Calculated properties

With DFT (LDA), we obtain for Sb [Pm-3m] (remark: doubtful) a density of states within about 0.2 eV of the Fermi level of 0.470 states/eV per atom. Calculations on CaPbHf2O6 [Amm2] with DFT-r2SCAN yield a lattice constant a of 4.094 Å, a lattice constant b of 8.072 Å, a lattice constant c of 8.186 Å, a density of 8.597 g/cm³, a mean distance to the nearest neighbour of 2.125 Å and a shortest distance from Hf to its first shell of neighbours of 2.005 Å. Calculations on PtSi [Fm-3m] with DFT (LDA) yield a density of states within about 0.2 eV of the Fermi level of 0.431 states/eV per atom and a mean Fermi velocity of 9.199 10⁵ m/s. Calculations on low-temperature 2H-BaMnO3 (+0.5% [0001] uniaxial strain) with DFT-PBEsol yield a largest spin moment on one atom of 2.707 μB, an energy relative to the unstrained cell of 0.151 meV/atom and a uniaxial stress, positive in tension of 1.063 GPa. When BaMnO3 (P63cm) is measured, the ordered moment is 1.31 μB (for Mn, at 1.7 K, by neutron diffraction, on a powder). Calculations on KBiHf2O6 [Pmm2] (at 5 GPa) with DFT-PBEsol yield a longest distance from K to its first shell of neighbours of 3.510 Å and a change in volume of -3.100 %. Calculations on hexagonal La2O2S (+2.4% [0001] uniaxial strain) with DFT-PBEsol (remark: doubtful) yield an electron effective mass of 0.94 m_e. With DFT-PBE, we obtain for BaNb2P2O11 [R-3m] a volume of 15 Å³/atom. With DFT-PBE, we obtain for NbO2 [I41/a] a lattice constant a of 9.714 Å, a lattice constant c of 6.041 Å, a density of 5.821 g/cm³ and a mean distance to the nearest neighbour of 1.958 Å. In the lab, NbO2 (tetragonal, I41/a) shows a density of 5.9 g/cm³ (theoretical density).